{"compound": "NbAs2", "space_group": "C2/m", "system": "started as C2", "method": "PET-OMat-S (machine-learned potential)", "formation energy from the elements [eV per atom]": -0.48}
{"compound": "Zn2GeSiN4", "space_group": "Pc", "system": "+1.2% uniaxial strain along [001]", "method": "PET-MAD-S 1.6 (machine-learned potential)", "elastic strain energy [meV atom⁻¹]": 1.358, "applied uniaxial stress (σ > 0 for tension) [GPa]": 3.438}
{"compound": "SnReS4", "space_group": "P-6m2", "system": "+3% uniaxial strain along [1-100]", "method": "PBE+D3(BJ)", "average Poisson strain [%]": -0.966}
{"compound": "rock-salt InN", "space_group": "Fm-3m", "system": "at 6 GPa", "method": "GFN1-xTB (tight binding)", "mean atomic volume [Å³ per atom]": 13.7, "measured": "InN (P63mc) at ambient pressure: volume 15.39 Å³/atom (diffraction)"}
{"compound": "cubic Si3N4", "method": "PBE0@PBE", "calculated band-gap energy [eV]": 5.43, "measured": "band gap 5.05 eV (γ, spinel, direct)"}
{"compound": "In2AlP3", "space_group": "P3m1", "system": "+1% biaxial strain in the (11-20) plane", "method": "PBE", "elastic strain energy [meV atom⁻¹]": 2.022, "mean in-plane normal stress in the tension-positive convention [GPa]": 1.328}
{"compound": "RhCo6Ni5", "space_group": "P3m1", "method": "PET-OMat-S (machine-learned potential)", "bulk modulus B0 [GPa]": 192}
{"compound": "BiAlO3", "space_group": "R3m", "system": "-1.2% biaxial strain in the (0001) plane", "method": "revTPSS", "mean atomic volume [Å³ per atom]": 10.8}
{"compound": "WReO6", "space_group": "Fm-3m", "method": "PBEsol", "DOS near EF (about ±0.4 eV) [states/eV per atom]": 0.156, "relative total energy (P4/mmm phase taken as zero) [meV atom⁻¹]": -2.73}
{"compound": "NaCl-type ZnTe", "method": "PBE", "density ρ [g/cc]": 6.718, "mean nearest-neighbor separation [Å]": 2.878, "unit-cell edge length a [Å]": 5.757, "⟨dNN⟩ (Zn site, 6-fold coordination) [Å]": 2.878, "measured": "ZnTe (F-43m): density 5.51 g/cm³ (300 K)"}
{"compound": "FePd", "space_group": "Pm-3m", "system": "at 1.5 GPa", "method": "LDA", "remark": "not the ground state", "total magnetic moment per atom [μB per atom]": 1.65, "measured": "Fe0.5Pd0.5 (alloy, Fm-3m) at ambient pressure: saturation moment per atom 1.604 μB"}
{"compound": "HfGe2SiO8", "space_group": "Cmmm", "system": "+1.2% uniaxial strain along [010]", "method": "PBE", "directionally averaged hole effective mass (harmonic mean) [m₀]": 1.801}